Crystal  Space group  experiment  Theory  Remark  Result
NaBeF3  P-1  -  r2SCAN  -  clamped-ion dielectric permittivity ε(∞) 1.77
hilgardite-1A (Ca2B5O9Cl·H2O)  P1  volume 10.24 Å³/atom (297 K, diffraction)  r2SCAN  -  cell volume per atom 10.3 A^3/atom
HgBrF  Pmmn  -  DD-r²SCANH with spin-orbit coupling  -  calculated VBM–CBM gap 2.91 eV
Sc4B3C  Cmcm  -  r2SCAN  the magnetic order is undecided  total magnetic moment per atom 0.06 Bohr magnetons per atom
WReTe2  P-6  -  r²SCAN+rVV10  -  E_form -0.05 eV per atom
Ra2IBrF2  P4/nmm  -  HSE06  -  calculated smallest valence-to-conduction band separation at the same k-point 5.05 eV
thallium hexafluoroantimonate  R-3  -  r²SCAN+rVV10  -  highest Γ-point phonon frequency without LO–TO splitting 631 cm^-1; phonon frequency ω of the strongest Raman-active mode with 120 < ω < 400 cm⁻¹ 284 cm^-1; Raman scattering efficiency of the strongest peak in the 120–400 cm⁻¹ range 26.3 10⁻⁹ per cm and steradian; Raman efficiency summed over all non-longitudinal modes between 120 and 400 cm⁻¹ 49.0 10⁻⁹ per cm and steradian; area of the dominant Raman band in the 120–400 cm⁻¹ window normalised to the whole-spectrum area 10 %
TiTcAs2  Pmc2_1  -  r2SCAN  -  intraband plasma energy at the r2SCAN level 2.66 eV; r2SCAN resistivity of a square wire of width 8 nm at 300 K 113.0 uOhm cm; electrical resistivity due to phonon scattering at 77 K, calculated with Ziman's formula and the r2SCAN functional 18.52 uOhm cm; r2SCAN phonon-limited TCR at 300 K 0.363 % per K; Drude relaxation time at 300 K (r2SCAN) 6.2 fs; ratio of the largest to the smallest principal resistivity 1.47
TiAl2Si  I4/mmm  -  PBEsol  -  total magnetic moment per atom 0.00 Bohr magnetons per atom
Ba2CaMoO6  Fm-3m  highest zone-centre phonon 802 cm⁻¹ (powder, Raman)  r2SCAN  without LO-TO splitting  top zone-centre optical mode 811 cm^-1
CsCl-type rubidium chloride  -  -  r²SCAN+rVV10  -  frequency of the lowest-lying optic mode at the zone centre 116 cm^-1; highest phonon frequency at Γ with the non-analytical term correction 180 cm^-1; mean polar phonon frequency 116 cm^-1
HfCu2Be3  P6/mmm  -  r2SCAN  -  ρph(300 K) along the best-conducting direction (r2SCAN) 9.61 uOhm cm; ratio of the largest to the smallest principal resistivity calculated with r2SCAN 2.5; electrical resistivity due to phonon scattering at 77 K, calculated with Ziman's formula and the r2SCAN functional 2.14 uOhm cm; temperature coefficient of the phonon-limited resistivity at 300 K 0.406 % per K; Drude relaxation time at 300 K (r2SCAN) 11.9 fs; intraband plasma energy at the r2SCAN level 5.07 eV
GeSiAs2  P63/mmc  -  r²SCAN+rVV10  -  mass per unit volume 4.42 g/cm3; decomposition energy ΔEd (compound minus competing phases) 22 meV per atom; atomization energy per atom 3.81 eV per atom
mercuric iodide  I-42d  -  HSE06+D3  -  total magnetic moment per atom 0.00 Bohr magnetons per atom
Tl2InCrI6  R-3  -  r2SCAN  -  effective electron mass mn* in the direction of lowest mass 1.21 m_0; heaviest principal electron mass 17.3 m_0; electron density-of-states effective mass 3.73 m_0; vertical energy gap from the conduction band edge to the next band up 0.28 eV; smallest splitting between the lowest and next conduction bands near the conduction band minimum 0.04 eV; mh* along the lightest direction 0.80 m_0
iron carbodiimide  P6_3/mmc  -  r2SCAN  -  largest atomic magnetic moment 3.36 μB; μ0M 0.00 T